Calculated properties

Formula & Symmetry & Case & observed & Functional & Remark & Result \\
\hline
ScInN$_2$ & P-4m2 & - & - & SCAN & without LO-TO splitting & highest zone-center phonon 595 cm-1 \\
layered Li$_2$MnO$_3$ & - & uniaxially strained by -1.6% along [010] & Li2MnO3 (monoclinic layered, C2/m): a = 4.926, b = 8.512, c = 5.022 Å (powder XRD, on the paper's own axes); unstrained Li2MnO3 (monoclinic C/2m, C2/m): density = 3.868 g/cm³ (powder, pycnometry) & LDA & - & lattice constant a 4.849 Å; lattice constant b 8.222 Å; lattice constant c 4.922 Å; density 4.194 g/cm³; mean distance to the nearest neighbour 1.909 Å; shortest distance from O to its first shell of neighbours 1.869 Å \\
ZrMoN2 & P-6m2 & -0.5% uniaxial strain along [1-100] & - & PBE & - & volume 11.0 Å³/atom \\
Pb$_2$ZrTiO$_6$ & P4/mmm & - & - & revPBE & - & theoretical smallest direct gap 1.714 eV \\
cubic SrSnO$_3$ & Pm-3m & - & - & MS2 & doubtful & hole mass (harmonic mean over directions) 1.034 m_e \\
ZrSiC$_2$ & P3m1 & uniaxially strained by +1% along [1-100] & - & PBE & - & lattice constant a 3.365 Å; lattice constant c 11.11 Å; density 4.397 g/cm³; mean distance to the nearest neighbour 1.991 Å; shortest distance from Si to its first shell of neighbours 1.858 Å; longest distance from Si to its first shell of neighbours 2.031 Å \\
MoSi2-type AlAu2 & I4/mmm & - & - & PBEsol & - & volume 16.1 Å³/atom \\
Nb7WCN5 & Amm2 & - & - & LDA & - & density of states within about 0.4 eV of the Fermi level 0.420 states/eV per atom \\
La$_2$FeAlO$_6$ & P4/mmm & under an applied pressure of 4.5 GPa & - & PBE & doubtful & magnetic moment 0.25 μB/atom \\
Ti$_4$CN$_3$ & Pmmm & - & - & MACE-MPA-0 (machine-learned potential) & - & bulk modulus 271 GPa \\
CrAsS$_4$ & - & two-dimensional structure, both in-plane lattice constants changed by +0.75% & - & r2SCAN & not the ground state & ionization potential 6.33 eV \\
ThAu$_2$ & P6/mmm & under an applied pressure of 4.5 GPa & - & r2SCAN & - & density of states within about 0.2 eV of the Fermi level 0.545 states/eV per atom; mean Fermi velocity 5.345 10⁵ m/s \\
TiPBr & P-6m2 & (0001)-plane biaxial strain: +0.75% & - & vdW-DF2 & without LO-TO splitting & highest zone-center phonon 396 cm-1 \\
Hf$_2$Ti$_3$N$_5$ & R-3m & uniaxially strained by +2.4% along [0001] & - & PET-OMat-S (machine-learned potential) & - & energy relative to the unstrained cell 6.090 meV/atom; uniaxial stress, positive in tension 7.762 GPa \\
ScIn$_2$AlN$_4$ & Cmmm & - & - & vdW-DF-cx & - & formation energy -0.85 eV/atom \\
Ag$_3$VO$_4$ & P-1 & +3% biaxial strain parallel to (001), zero out-of-plane strain & - & r2SCAN & - & electron effective mass 2.18 m_e \\
AlB$_3$N$_4$ & Pmm2 & under an applied pressure of 1.5 GPa & - & PBE+D3(BJ) & - & longest distance from B to its first shell of neighbours 1.583 Å; change in volume -3.939 % \\
TaNbRu$_5$Pt & Pmm2 & - & - & PBE & - & formation energy -0.30 eV/atom \\
MoSeTe & R3m & +2% biaxial strain in the (0001) plane, other dimensions held & - & PET-OMat-S+D3(BJ) (machine-learned potential) & - & energy relative to the unstrained cell 10.08 meV/atom; mean in-plane stress, positive in tension 3.641 GPa \\
Rb$_6$NiHgBi$_4$ & Pmmn & - & - & PBE & - & volume 46.5 Å³/atom \\
Ba$_2$ScMn$_3$O$_7$ & Pmmm & - & - & PBE+U & - & volume 14.0 Å³/atom \\
WMoSe4 & P-6m2 & - & WMoSe4 (alloy, P63/mmc): smallest direct gap = 1.56 eV (optical absorption at room temperature) & r2SCAN & - & theoretical smallest direct gap 1.383 eV \\
Mg$_3$ZnS$_4$ & C2/m & (010)-plane biaxial strain: +1.2% & - & PET-OMat-S (machine-learned potential) & - & energy relative to the unstrained cell 2.274 meV/atom; mean in-plane stress, positive in tension 1.730 GPa \\
cubic perovskite BaTiO$_3$ & - & +2.4% biaxial strain parallel to (001), zero out-of-plane strain & - & PBEsol & doubtful & hole mass (harmonic mean over directions) 1.192 m_e \\